With r2SCAN+D4, we obtain for Hg2Br in C2/m an exfoliation energy of 22.3 meV/Å². With DFT-r2SCAN, we obtain for Sr2H3Br in P-3m1 a calculated least direct gap of 2.72 eV. With r2SCAN, from the Fermi surface, we obtain for sodium monogermanide (NaGe) in Cmcm a mean plasma frequency of 3.93 eV. With DFT-HSE06, we obtain for PbGaI5 in P4/n a calculated least direct gap of 2.51 eV. With G₀W₀@r2SCAN (with r2SCAN's spin-orbit coupling added), we obtain for CsAsH2 in Amm2 a calculated least direct gap by G0W0 with spin-orbit coupling of 3.75 eV and a calculated excess of the least direct gap over the band gap by G0W0 with spin-orbit coupling of 0.37 eV. Calculations on TcSeS in F-43m with r2SCAN, averaged at 300 K yield a mean hole mass of 0.53 mₑ. Calculations on NaLi2Si in R-3m with DFT-r2SCAN yield a volume of 21.4 Å³ per atom. Calculations on K2HgF2 in I4/mmm with r2SCAN+rVV10 yield a volume of 22.6 Å³ per atom. Calculations on xenotime yttrium(III) phosphate with DFT-r2SCAN yield an electronic permittivity by r2SCAN of 3.12. With self-consistent phonons (a learned potential corrected by r2SCAN, on DFT's structure as the potential relaxed it when warm), we obtain for Rb2Sn2O3 in R-3m (temperature: 300) a lowest static frequency in the superlattice at 300 K by SCPH in a potential corrected to r2SCAN of 36 cm⁻¹, a static frequency of the softest mode that doubles the cell at 300 K by SCPH in a potential corrected to r2SCAN of 42 cm⁻¹, a static frequency of the lowest optical mode at Γ at 300 K by SCPH in a potential corrected to r2SCAN of 64 cm⁻¹, a static frequency of the lowest optical mode at Γ, if it's polar, at 300 K by SCPH in a potential corrected to r2SCAN of 64 cm⁻¹, an anharmonicity σ at 300 K by SCPH in a potential corrected to r2SCAN of 0.28 and a volume at 300 K by SCPH in a potential corrected to r2SCAN of 23.91 Å³ per atom. Measurements on it find a volume of 23.07 Å³/atom (diffraction). With DFT-HSE06, we obtain for Y2AlNbO7 in Cm a calculated least direct gap of 5.81 eV. Calculations on SrGa2I4 in C2/m with DD-RSH-CAM with spin-orbit coupling yield a calculated excess of the least direct gap over the band gap by DD-RSH-CAM of 0.11 eV. Calculations on ZrGa2 in Fd-3m with DFT-PBE yield a volume of 17.4 Å³ per atom. Experiment gives ZrGa2 (Cmmm) a volume of 17.69 Å³/atom (diffraction). Calculations on scheelite-type yttrium orthoarsenate in I41/a with DFT-r2SCAN yield a magnetic moment of 0.00 μB per atom. With DFT-HSE06, we obtain for K2In2Al3F13 in C2/m a calculated band gap of 3.19 eV. Calculations on SrBC3N3 in R-3c with DFT-HSE06 yield a calculated least direct gap of 2.89 eV. Calculations on dimercury oxide (Hg2O) in C2/c with DFT-HSE06 yield a calculated band gap of 1.48 eV. With DFT-PBEsol, we obtain for SrNi2Ge in P63/mmc a resistivity at 300 K of a square wire 8 nm wide of 13.4 μΩ cm. Calculations on Rb2AgScCl6 in Fm-3m with DFT-HSE06 yield a calculated least direct gap of 4.82 eV. Calculations on Ti2Ru3Sb2 in R3m with DFT-r2SCAN yield a density of 9.08 g/cm³, an energy above competing phases of -43 meV/atom and a cohesive energy of 5.41 eV/atom. With r2SCAN+rVV10, we obtain for KPb2SbTe4 in R-3m a lowest optical vibration of 31 cm⁻¹ and a highest vibration at Γ, with the longitudinal shift of 161 cm⁻¹. With anisotropic Eliashberg theory in PBEsol, we obtain for Sr5Ga5Si3H2 in R3m a superconducting temperature by anisotropic Eliashberg theory of 2.8 K. Calculations on Rb2AgRhI6 in P-3m1 with DFT-PBEsol yield an electronic permittivity of 5.09, a lowest optical vibration at Γ of -4 cm⁻¹ and a highest vibration at Γ, with the longitudinal shift of 210 cm⁻¹. Calculations on Y2CBi in P63/mmc with DFT-r2SCAN yield a density of 7.26 g/cm³, an energy above competing phases of 57 meV/atom, a cohesive energy of 5.27 eV/atom and a states at Fermi level of 0.27 per eV per atom.